First-principles data

formula  symmetry  measured  theory  V/N [A^3/atom]
orthorhombic CsRa2LuS4 (cesium radium lutetium sulfide)  Cmmm, No. 65  -  r2SCAN+rVV10  31.6
monoclinic tungsten dioxydiiodide  C2/c, No. 15  -  r2SCAN  25.4
orthorhombic intermetallic CaMg2Rh  Cmcm, No. 63  -  r2SCAN  22.2
Li3Ca4IrN4  Pmmm  -  r2SCAN  15.7
trigonal LiOs2Be7Si2 (lithium osmium beryllium silicide)  P3m1, No. 156  -  PBEsol  9.4
orthorhombic Li3Zn3PS3  Cmc21, No. 36  -  HSE06  17.5
orthorhombic lead(II) fluoride  Pmn21, No. 31  PbF2 (Fm-3m): volume 17.38 Å³/atom (diffraction)  r2SCAN  15.9
cubic LiCuAs (lithium copper arsenide)  F-43m, No. 216  -  r2SCAN  15.5